RbYIn2Br6 [R3], on the lattice of RbYIn2Cl6
functional: r²SCAN+rVV10
mh* (harmonic average over directions): 1.118 mₑ

MgCd3Te4 [I-42m], -0.75% biaxial strain in the (110) plane
functional: HSE
electron effective mass m*: 0.13 mₑ

NaHS [P21/m], on the lattice of NaHSe
functional: GGA-PBEsol
GH: 3.37 GPa
polycrystalline Young's modulus (Hill): 8.89 GPa
Poisson's ratio from the Hill-averaged bulk and shear moduli: 0.320
aggregate compressional wave velocity VP: 2.773 km/s
polycrystalline shear wave velocity: 1.428 km/s

Ni7Pd2 [P-62m]
functional: GGA-PBEsol
B0: 210 GPa

RbK5As2 [P3m1]
functional: GGA-PBEsol
B0: 14 GPa

NiZnCl6 [R-3]
functional: HSE
theoretical bandgap energy: 1.27 eV

Pb4Sn3Te7 [R3m]
functional: vdW-DF-C09
remark: doubtful
electron effective mass m*: 0.12 mₑ

UAsTe [P4/nmm], +4.5% biaxial strain in the (001) plane
functional: GGA-PBEsol
lowest optical-branch frequency at the BZ center (negative for an imaginary mode): 46.60 1/cm

Mg2In2S3Te2 [P-3m1]
functional: vdW-DF-C09
theoretical bandgap energy: 1.21 eV

UNi2P2 [I4/mmm], +2.25% uniaxial strain along [110]
functional: rev-vdW-DF2
total magnetic moment per atom: 0.35 Bohr magnetons per atom

BaCaP [P4/nmm]
functional: HSE
formation energy per atom: -0.85 eV/atom

Pd4In3Sn3 [P-1]
functional: GGA-PBEsol
cell volume per atom: 20.1 Å³ per atom

Al6N5P [R3]
functional: HSE
θD from the mean sound velocity: 840.9 K

C7H7ClO4 [P-1]
functional: r²SCAN+D3(BJ)
remark: doubtful
mh* (harmonic average over directions): 5.072 mₑ

wolframite-type NiMoO4 [P2/c]
functional: HSE
cell volume per atom: 10.6 Å³ per atom

Nb6Cr2Sn [Imm2], -1.5% biaxial strain in the (001) plane
functional: r²SCAN
density of electronic states g(E) within roughly 0.2 eV on either side of the Fermi level: 0.973 states/eV per atom
total energy per atom referenced to zero strain: 6.774 meV per atom
mean in-plane normal stress in the tension-positive convention: -3.967 GPa

Ti2Fe2RhPtAl2 [P-4m2]
functional: GGA-PBEsol
remark: doubtful
a: 4.206 Å
c-axis length: 5.945 Å
density ρ: 8.832 g/cc
mean nearest-neighbor separation: 2.566 Å

KNaPuCl6 [Cm]
functional: HSE
theoretical bandgap energy: 3.20 eV

C4H10Se [P21], at 4 GPa
functional: rVV10
mh* (harmonic average over directions): 3.956 mₑ

ordered SrZr0.5Hf0.5O3 [C2/m]
functional: GGA-PBEsol
cell volume per atom: 13.6 Å³ per atom

BaLuTe2H [P4/mmm]
functional: GGA-PBEsol
remark: without LO-TO splitting
highest optical phonon frequency at Γ: 1212 1/cm

AgCuS [Cmcm]
functional: GGA-PBEsol
remark: doubtful: the gap is so narrow that the bands may be crossed or inverted
theoretical bandgap energy: 0.12 eV
experimental value: AgCuS (room-temperature orthorhombic (beta), Cmc21): band gap 0.9 eV (optical diffuse reflectance)

Co4Pt5Cd [P4/mmm]
functional: LDA
lowest optical-branch frequency at the BZ center (negative for an imaginary mode): 41.23 1/cm

Bi4Te3 [R-3m]
functional: r²SCAN+D3(BJ)
theoretical bandgap energy: 0.00 eV